In2Ga4P3Sb3 in P3m1 by PET-OMat-S (machine-learned potential) → volume 27 Å³/atom
Ag3AuTeSe in R3 by PET-OMat-S (machine-learned potential) → volume 25 Å³/atom
rock-salt hafnium nitride in Fm-3m, +1.6% strain applied along the [111] axis by DFT-HSE06 → volume 12 Å³/atom [measured: unstrained HfN (Fm-3m): volume 11.53 Å³/atom (diffraction)]
Zr8Si3Ge in P422 by r²SCAN+rVV10 → volume 19 Å³/atom